DFT-r2SCAN predicts that CaIr2P2 (space group P3221) has a density of 9.06 g/cm³, an energy above competing phases of -28 meV/atom and a cohesive energy of 5.65 eV/atom. the study of doping limits (r2SCAN+rVV10, against HSE06's band edges) predicts that CsS14TaW6 (space group P-6) has a p-type doping limit above the valence-band top of 1.28 eV, a n-type doping limit below the conduction-band bottom of 1.03 eV and a lower doping limit of 1.03 eV. DFT-HSE06 gives Ba4P2S (space group Pnma) a calculated band gap of 1.63 eV. DFT-r2SCAN predicts that magnesium dimolybdate (space group Pa-3) has a volume of 17.8 Å³ per atom. Measurements on MgMo2O7 (P21/c) find a volume of 15.68 Å³/atom (diffraction).